Calculations on tetragonal KInTe2 (I4/mcm) with r2SCANh yield a theoretical VBM–CBM gap of 1.88 eV. Calculations on tetragonal lithium orthovanadate (Li3VO4) (I-42m) with a fit to the RPA's screening (on r2SCAN's bands) yield an inverse range of the dielectric screening of 1.36 Å⁻¹. With r2SCAN+U, we obtain for neutral V_O in trigonal Al2WO6 (P321) (O-rich conditions) a defect formation enthalpy ΔHf of 5.81 eV. Calculations on monoclinic KTl7U2O10 (Pm) with DFT (r2SCAN) yield an incompressibility of 39 GPa. With DFT (r2SCAN), we obtain for orthorhombic LaPtAu (Pmma) a formation enthalpy of -1.02 eV/atom. Calculations on CaLaMgGaO5 (P212121) with hybrid DFT (HSE06) yield a formation enthalpy of -2.80 eV/atom. With hybrid DFT (HSE06), we obtain for tetragonal Cs2Li2Ba2MgF10 (I4/mmm) a theoretical VBM–CBM gap of 7.68 eV. With r2SCAN+U, we obtain for a (100) slab of cubic manganese chromite (MnCr2O4) (Fd-3m) a VBM depth below vacuum of 4.89 eV. Calculations on a (102) slab of tetragonal ordered In0.25Al0.75N (I-42m) with DFT (r2SCAN) yield a specific surface energy of 2.17 J/m2. Calculations on cubic ScZr6TaC8 (Fm-3m) with DFT (r2SCAN) yield an atomic volume of 12.7 Å³/atom. Calculations on monoclinic CuZnAl2GeSi2BN8 (Pc) with hybrid DFT (HSE06) yield a formation enthalpy of -0.84 eV/atom. With the study of a defect (r2SCAN, against HSE06's band edges), we obtain for Na_Cd in monoclinic PbCd3Si2O9 (P21/c) a dopant formation energy at mid-gap of 0.83 eV. With hybrid DFT (HSE06), we obtain for orthorhombic Cu4SnS4 a theoretical smallest valence-to-conduction band separation at the same k-point of 0.58 eV. As measured, it has a band gap of 0.92 eV (orthorhombic room-temperature phase, powder, 300 K, diffuse reflectance spectroscopy). With hybrid DFT (HSE06), we obtain for Al2O3 (C2/c) (remark: with a line 72% as strong at 372 cm⁻¹) a HSE06 Raman shift of the most intense line above 50 cm⁻¹ of 318 cm-1. Calculations on Ti2CBi2 (R-3m) with vdW-DF-cx yield a calculated density of 8.93 g/cm³, an energy above the convex hull of competing phases of -20 meV per atom and a Fermi-level density of states of 0.51 per eV per atom. Calculations on rhombohedral Sr2Y2Cu5Al (R3m) with DFT (r2SCAN) yield a surface energy weighted by Wulff facet area fractions of 0.62 J/m2, a proportion of the equilibrium particle surface occupied by the dominant facet type of 58 %, a Wulff shape flatness of 2.82, an elongation of the crystal's equilibrium form of 1, a sphericity of the equilibrium crystal shape of 0.77 and a formation energy of a 5 nm nanoparticle of -0.081 eV/atom.